Q: What does r²SCAN give for VCuAl2 (space group P4/mmm)?
A: The DOS near EF (about ±0.2 eV) is 0.364 states/eV per atom, the average band velocity magnitude at EF is 4.136 10⁵ m/s, the Drude ħω_p (rms average over x, y and z) is 4.087 eV, the ab-plane unscreened plasma frequency is 4.025 eV, the ħω_p,c is 4.207 eV and the direction-averaged ρλ is 16.66 10⁻¹⁶ Ω m².

Q: What does PET-OMat-S (machine-learned potential) give for MnAlSn (space group Pnma)?
A: The volume is 15.8 Å³/atom.

Q: What does PBEsol give for delafossite YCuO2 (space group R-3m) (+3% shear strain between [11-20] and [1-100])?
A: The lowest zone-center optical phonon frequency (negative if imaginary) is 121.7 cm-1.

Q: What does HSE06+D3(BJ) give for BrF5 (space group Cmc2_1) (at 4.5 GPa)?
A: The volume is 12.7 Å³/atom.

Task: estimate the B3LYP result for KCdP (space group P63/mmc).
Answer: computed lowest direct band-gap energy E_dir 1.270 eV

Task: estimate the r2SCAN+D3(BJ)-ATM result for CaIn2Se4 (space group Fd-3m).
Answer: computed energy band gap 1.52 eV

Task: estimate the r²SCAN result for Ge5Si2C (space group P3m1) (+1.5% uniaxial strain along [11-20]) (remark: without LO-TO splitting).
Answer: highest phonon wavenumber at q = 0 (without LO–TO splitting) 743 cm-1

Q: What does PBEsol give for Li6SbAs (space group P4/mmm) (1 + 1 superlattice)?
A: The volume is 15.6 Å³/atom.

Task: estimate the r²SCAN result for SrLaAg2Ge2 (space group P-3m1).
Answer: ΔEf -0.61 eV atom⁻¹

Q: What does r²SCAN give for β-Ge3N4 (space group P63/m) (at 15 GPa)?
A: The unit-cell parameter a is 7.857 Å, the lattice parameter c is 3.021 Å, the density ρ is 5.632 g/cc, the average nearest-neighbour interatomic distance is 1.796 Å, the shortest center-to-vertex distance in the N coordination polyhedron is 1.795 Å and the distance from nitrogen to the furthest atom in its first coordination sphere is 1.809 Å.
Measurements on Ge3N4 (hexagonal) at ambient pressure find a density of 5.25 g/cm³ (powder, 298 K). Measurements on Ge3N4 (β, P63/m) at ambient pressure find a = 8.028, c = 3.077 Å.

Task: estimate the r2SCAN+D3(BJ)-ATM result for HfRhPdCu (space group Pmmm).
Answer: volume 14.7 Å³/atom

Q: What does r²SCAN give for YBiO2Se (space group I4mm)?
A: The volume is 18.0 Å³/atom.

Q: What does evGW0@r2SCAN give for Mg2SnO4 (space group Imma)?
A: The computed energy band gap is 4.30 eV.

Task: estimate the B1WC result for BAs (space group R-3m).
Answer: computed energy band gap 1.00 eV
When BAs (cubic (zinc blende), F-43m) is measured, the band gap is 1.82 eV (single crystal, 300 K, UV-visible absorption).

Task: estimate the LDA+SOC result for Rh (space group P6_3/mmc).
Answer: lowest zone-center optical phonon frequency (negative if imaginary) 97.28 cm-1

Task: estimate the PBEsol result for Cs4TlI3Cl2 (space group P1).
Answer: Voigt–Reuss–Hill shear modulus 4.89 GPa, modulus of elasticity (Hill average) 12.75 GPa, highest Γ-point phonon frequency of the simulation cell 119.8 cm-1, energy relative to the composition-weighted average of Cs4TlCl5 and Cs4TlI5 in their I4 forms 12.90 meV per atom, Voigt-Reuss-Hill Poisson ratio ν_VRH 0.304 and longitudinal wave velocity of the polycrystalline aggregate 2.053 km/s

Q: What does PET-OMAD-S (machine-learned potential) give for VSn (space group P6/mmm)?
A: The ΔEf is -0.09 eV atom⁻¹.

Task: estimate the OFR2 result for PtRhB2 (space group I-4m2) (at 4.5 GPa).
Answer: computed energy band gap 0.00 eV

Q: What does PET-MAD-S 1.6 (machine-learned potential) give for Ba8Zn3Cd (space group C2/m)?
A: The bulk modulus B0 is 15 GPa.

Q: What does PBEsol give for CaCuF6 (space group R-3) (-1.6% biaxial strain in the (0001) plane) (remark: without LO-TO splitting)?
A: The highest phonon wavenumber at q = 0 (without LO–TO splitting) is 556 cm-1.

Task: estimate the HSE06 result for Ag2PAsO6 (space group P-1).
Answer: computed energy band gap 2.51 eV

Q: What does r2SCANh give for B3As2Sb (space group Imm2) (+1.2% biaxial strain in the (010) plane)?
A: The computed lowest direct band-gap energy E_dir is 2.090 eV.

Task: estimate the r²SCAN result for LaInSeS (space group Pm).
Answer: CBM effective mass 0.60 m_e

Q: What does PBEsol give for MgO (space group F-43m) (remark: without LO-TO splitting)?
A: The highest phonon wavenumber at q = 0 (without LO–TO splitting) is 495 cm-1.
Experimentally, MgO (rocksalt, Fm-3m) has a highest zone-centre phonon of 396.5 cm⁻¹ (single crystal, 295 K, infrared reflectance).